Task: estimate the PET-OMAD-S (machine-learned potential) result for rhombohedral InAl4P5 in R3m, rhombohedral (-0.5% (0001) biaxial strain).
Answer: V/N 21.2 A^3/atom

Task: estimate the WC result for trigonal LuGa3Al2 in P-3m1, trigonal.
Answer: V/N 17.9 A^3/atom

Q: What does PET-OMat-S (machine-learned potential) give for rhombohedral BaHfBi2 in R-3m, rhombohedral?
A: The V/N is 34.6 A^3/atom.

Q: What does HSE06 hybrid DFT give for orthorhombic HfNbFe in Imma, orthorhombic?
A: The V/N is 16.5 A^3/atom.

Q: What does r2SCAN meta-GGA give for SnZrSi2O7 in C2?
A: The V/N is 12.8 A^3/atom.

Q: What does Stillinger-Weber (force field) give for zinc-blende ZnS in F-43m, cubic?
A: The V/N is 19.7 A^3/atom.
In experiments on ZnS (F-43m), the volume is 20.51 Å³/atom (diffraction).

Task: estimate the optB88-vdW result for tetragonal AuCu2Zn in P4/mmm, tetragonal.
Answer: V/N 14.1 A^3/atom

Task: estimate the DFT (PBEsol) result for In2Al3N2Sb3 in R3m.
Answer: V/N 22.7 A^3/atom

Task: estimate the rev-vdW-DF2 result for monoclinic Au2Ga2Se3Te in C2, monoclinic.
Answer: V/N 26.3 A^3/atom

Q: What does DFT (PBEsol) give for monoclinic KRbNa2ZrS3Se in Cm, monoclinic (remark: doubtful: the cells may differ in a second way, such as a distortion that only some of them made, so their differences needn't come from the stated change)?
A: The V/N is 35.4 A^3/atom.

Task: estimate the SevenNet-l3i5 (machine-learned potential) result for ScCuRhSi2 in I-4m2.
Answer: V/N 15.1 A^3/atom

Q: What does MACE-MPA-0 (machine-learned potential) give for Pb4SeTe3 in Pmmm?
A: The V/N is 34.2 A^3/atom.

Q: What does r2SCAN meta-GGA give for triclinic LaIn2AuO6 in P-1, triclinic?
A: The V/N is 13.8 A^3/atom.

Q: What does PET-OMAD-S (machine-learned potential) give for orthorhombic AlInN2 in Pmc21, orthorhombic?
A: The V/N is 12.8 A^3/atom.

Task: estimate the HSE06 hybrid DFT result for orthorhombic TiAl2 in Pmmn, orthorhombic.
Answer: V/N 16.5 A^3/atom
Experiment gives TiAl2 (Cmmm) a volume of 16.09 Å³/atom (diffraction).

Q: What does PET-OMat-S (machine-learned potential) give for tetragonal ZnInAlS4 in I-4, tetragonal (+1.5% (100) biaxial strain)?
A: The V/N is 23.7 A^3/atom.

Task: estimate the r2SCAN meta-GGA result for tetragonal Mg2CdZnO4 in P4mm, tetragonal (-4.5% (001) biaxial strain).
Answer: V/N 10.8 A^3/atom

Task: estimate the r2SCAN meta-GGA result for ZnRh3 in I4/mmm.
Answer: V/N 13.6 A^3/atom

Task: estimate the HISS+SOC result for MgSnBr6 in R-3.
Answer: V/N 28.5 A^3/atom

Task: estimate the vdW-DF2 result for Mo2WRu3Ni6 in C2/m.
Answer: V/N 13.7 A^3/atom

Q: What does DFT (PBEsol) give for tetragonal NbCu in P4/mmm, tetragonal?
A: The V/N is 14.5 A^3/atom.

Q: What does DFT (PBEsol) give for hexagonal Mo4InC2As in P-6m2, hexagonal?
A: The V/N is 13.8 A^3/atom.

Task: estimate the DFT (PBEsol) result for tetragonal CsLiZnS2 in I-4m2, tetragonal.
Answer: V/N 22.2 A^3/atom

Task: estimate the GFN1-xTB (tight binding) result for SiGe in R-3m.
Answer: V/N 23.0 A^3/atom